{"formula": "PdLiIn₂", "sg": "Fm3̄m, #225", "xc": "PET-OMat-S (machine-learned potential)", "volume [A^3/atom]": 18.1}
{"formula": "YGaAl₂", "sg": "P4/mmm, #123", "xc": "DFT-r2SCAN", "volume [A^3/atom]": 19.0}
{"formula": "V₅In", "sg": "Cmmm, #65", "xc": "DFT-r2SCAN", "volume [A^3/atom]": 14.5}
{"formula": "MgSc₂HfO₆", "sg": "R3, #146", "xc": "DFT-PBEsol", "volume [A^3/atom]": 11.5}
{"formula": "LiAgB2O4", "sg": "I-4", "xc": "MACE-MPA-0 (machine-learned potential)", "volume [A^3/atom]": 8.9}
{"formula": "PdNiSn₄", "sg": "P4/mmm, #123", "xc": "DFT-r2SCAN", "volume [A^3/atom]": 21.4}
{"formula": "HfSn2S6", "sg": "R-3", "xc": "vdW-DF3-opt2", "volume [A^3/atom]": 22.9}
{"formula": "Cu₂CdSiTe₂S₂", "sg": "Fmm2, #42", "xc": "DFT-r2SCAN", "volume [A^3/atom]": 23.3}
{"formula": "MgZn₂O₃", "sg": "P3̄m1, #164", "xc": "optB86b-vdW", "volume [A^3/atom]": 9.8}
{"formula": "RbIn₄", "sg": "I4/mmm, #139", "xc": "HSEsol", "volume [A^3/atom]": 29.7}
{"formula": "Pt₃SeS₃Te₂", "sg": "P3m1, #156", "case": "biaxially strained by -1.2% in the (0001) plane", "xc": "rVV10", "volume [A^3/atom]": 21.5}
{"formula": "Ga5P3As2", "sg": "Cm", "case": "at 3 GPa", "xc": "MACE-MPA-0 (machine-learned potential)", "volume [A^3/atom]": 21.1}
{"formula": "ordered Sn₀.₂₅Si₀.₇₅", "sg": "P4̄m2, #115", "case": "+1.5% uniaxial strain parallel to [100]", "xc": "SCAN", "volume [A^3/atom]": 23.4}
{"formula": "SrZrF6", "sg": "Fm-3m", "xc": "PET-MAD-S 1.6 (machine-learned potential)", "volume [A^3/atom]": 21.8}
{"formula": "ordered NbOI₀.₅Br₁.₅", "sg": "P1, #1", "case": "+1% uniaxial strain parallel to [010]", "xc": "optB88-vdW", "volume [A^3/atom]": 24.2}
{"formula": "TiTaSi", "sg": "I4/mmm, #139", "xc": "DFT-r2SCAN", "volume [A^3/atom]": 16.5}
{"formula": "Si7Sn", "sg": "I-42m", "xc": "DFT (LDA)", "volume [A^3/atom]": 21.1}
{"formula": "La2Zn2Al4SiGe", "sg": "Amm2", "xc": "DFT-r2SCAN", "volume [A^3/atom]": 19.6}
{"formula": "CaCoS₂O₈", "sg": "C2/m, #12", "xc": "B3LYP", "volume [A^3/atom]": 12.9}
{"formula": "InS", "sg": "R3̄m, #166", "case": "biaxially strained by -3% in the (0001) plane", "xc": "DFT (LDA)", "volume [A^3/atom]": 24.3, "experiment": "unstrained InS (Pnnm): volume 23.29 Å³/atom (diffraction)"}
{"formula": "ordered Zr₀.₅Ti₀.₅", "sg": "P4/mmm, #123", "xc": "PET-OMAD-S (machine-learned potential)", "volume [A^3/atom]": 19.3}
{"formula": "TaCu₂", "sg": "Fmmm, #69", "xc": "DFT-PBEsol", "remark": "doubtful: it relaxed to a cell whose proportions differ from the given one's by over 8%", "volume [A^3/atom]": 13.5}
{"formula": "NbNiGe", "sg": "I4/mmm", "xc": "SOGGA11", "volume [A^3/atom]": 15.0}
{"formula": "CsLiGeF₆", "sg": "P312, #149", "case": "biaxially strained by -1.5% in the (0001) plane", "xc": "DFT-r2SCAN", "volume [A^3/atom]": 16.4}
{"formula": "In₃As₂Sb", "sg": "P3m1, #156", "xc": "DFT (LDA)", "volume [A^3/atom]": 29.6}
{"formula": "Mg₃Cu₃S₄Te₂", "sg": "P3m1, #156", "case": "at p = 4 GPa", "xc": "DFT-r2SCAN", "volume [A^3/atom]": 21.1}
{"formula": "ScCuSnS₃", "sg": "Ama2, #40", "xc": "DFT-PBEsol", "volume [A^3/atom]": 18.8}
{"formula": "RuPdGe2", "sg": "P4/mmm", "xc": "MACE-MPA-0 (machine-learned potential)", "volume [A^3/atom]": 14.8}
{"formula": "SnPb₃C₂Ge₂", "sg": "Pmm2, #25", "case": "biaxially strained by -1.6% in the (001) plane", "xc": "DFT-HSE06", "volume [A^3/atom]": 23.5}
{"formula": "LaEr₂Ga", "sg": "P4/mmm, #123", "xc": "MACE-MPA-0 (machine-learned potential)", "volume [A^3/atom]": 28.0}
{"formula": "BaZnCu₂P₂", "sg": "P3̄m1, #164", "xc": "r2SCAN+SOC", "volume [A^3/atom]": 18.0}
{"formula": "Cu4TiTe4", "sg": "I-42m", "case": "+0.75% uniaxial strain along [110]", "xc": "DFT-r2SCAN", "volume [A^3/atom]": 23.9}